Calculated properties

orthorhombic SrCaMg<sub>4</sub>Ga<sub>2</sub>Sn<sub>2</sub> (Amm2) by r2SCAN => lattice parameter a 6.439 Å, length of lattice vector b 6.445 Å, c lattice constant 12.14 Å, crystal density 3.967 g cm⁻³, ⟨d<sub>NN</sub>⟩ 2.866 Å
BeZnSn2P2As2 (P1) by PET-OMat-S (machine-learned potential) => shear modulus (VRH average) 38.83 GPa, aggregate Young's modulus Y (VRH) 96.30 GPa, polycrystalline Poisson's ratio ν (Hill average) 0.240, polycrystalline longitudinal sound velocity 4.899 km s⁻¹, transverse elastic wave velocity in the polycrystal 2.865 km s⁻¹, elastic Debye temperature θ<sub>D</sub> 332.7 K
tetragonal Hf<sub>3</sub>ZrGe<sub>4</sub>Sb<sub>4</sub> (I4mm), at 3 GPa by PBEsol => electronic density of states near the Fermi level (within about 0.4 eV) 0.329 states/eV per atom
In2Al3PAs4 (I-4m2), +3.6% shear strain between [001] and [100] by r2SCAN => E<sub>strained</sub> − E<sub>unstrained</sub> 4.847 meV atom⁻¹, shear stress component 1.767 GPa
monoclinic Ca<sub>2</sub>SnGeSe<sub>4</sub> (P2/m), -2.25% biaxial strain in the (001) plane, other dimensions held by MACE-MPA-0 (machine-learned potential) (remark: without LO-TO splitting) => highest Γ-point phonon frequency 209 cm-1
rhombohedral Pb<sub>3</sub>GeS<sub>4</sub> (R-3m) by PBEsol => elastic tensor component C<sub>44</sub> 55.42 GPa, polycrystalline Poisson's ratio ν (Hill average) 0.257, polycrystalline longitudinal sound velocity 3.926 km s⁻¹, transverse elastic wave velocity in the polycrystal 2.247 km s⁻¹, elastic Debye temperature θ<sub>D</sub> 257.9 K
wurtzite gallium arsenide (P6<sub>3</sub>mc) by PBEsol => average volume per atom 23.0 A^3/atom [expt.: GaAs (F-43m): volume 22.59 Å³/atom (diffraction)]
tetragonal CuLu<sub>3</sub>Sb<sub>2</sub>Te<sub>2</sub> (P-4m2) by r2SCAN+SOC (remark: doubtful: it includes the strain energy of another functional's geometry) => heat of formation -0.74 eV/atom
monoclinic Mg<sub>5</sub>CdS<sub>6</sub> (C2/m) by SCAN+rVV10 => computed band gap E<sub>g</sub> 2.57 eV
cubic Sn<sub>3</sub>PbTe<sub>4</sub> (Pm-3m) by PET-OMAD-S (machine-learned potential) => shear modulus (VRH average) 21.30 GPa, aggregate Young's modulus Y (VRH) 54.69 GPa, ω<sub>max</sub>(Γ) of the simulation cell 85.80 cm-1, formation energy referenced to the Fm-3m phases of PbTe and SnTe 4.108 meV atom⁻¹, polycrystalline Poisson's ratio ν (Hill average) 0.284, polycrystalline longitudinal sound velocity 3.165 km s⁻¹
NaFeO3 (R-3c) by r2SCAN (remark: not the ground state) => magnetic moment 0.00 μB/atom
alpha-gallium nitride by PET-MAD-S 1.6 (machine-learned potential) (remark: without LO-TO splitting) => highest Γ-point phonon frequency 683 cm-1 [expt.: highest zone-centre phonon 692 cm⁻¹ (300 K, inelastic x-ray scattering)]
rhombohedral KNaPb<sub>2</sub>Br<sub>6</sub> (R3) by r2SCAN+rVV10 => computed lowest direct bandgap 3.202 eV
rhombohedral MoCo<sub>3</sub>Si<sub>4</sub> (R3) by GFN1-xTB (tight binding) => lowest ω<sub>opt</sub>(Γ) (< 0 if imaginary) 82.00 cm-1
rhombohedral Sn<sub>2</sub>GeSi (R3m) by PET-OMAD-S (machine-learned potential) => heat of formation 0.11 eV/atom
trigonal GaB<sub>2</sub>Sb<sub>3</sub> (P3m1) by PBEsol => heat of formation 0.35 eV/atom
La6Sb3Se2S (C2/m), +1.5% uniaxial strain along [010] by r2SCAN => average volume per atom 32.0 A^3/atom
LiAl2TaO6 (Pnnm) by r2SCAN => heat of formation -3.00 eV/atom
NaRuF₆ (R3̄, No. 148), +1% biaxial strain in the (0001) plane, other dimensions held by r2SCAN+rVV10 => magnetic moment 0.38 μB/atom
Ir2Ni2GeSi (P4mm) by HSE06 => heat of formation -0.38 eV/atom
Ag3VTe4 (P-43m) by PBEsol => bulk modulus B<sub>0</sub> 22 GPa
ScIrNiIn (F-43m) by LDA => heat of formation -0.57 eV/atom
tetragonal TiWCu (P4/nmm), +2.4% biaxial strain in the (110) plane by EAM (force field) => average volume per atom 15.8 A^3/atom
tetragonal Ta<sub>4</sub>Nb<sub>7</sub>Mo (I4/mmm) by HSE06 => heat of formation -0.02 eV/atom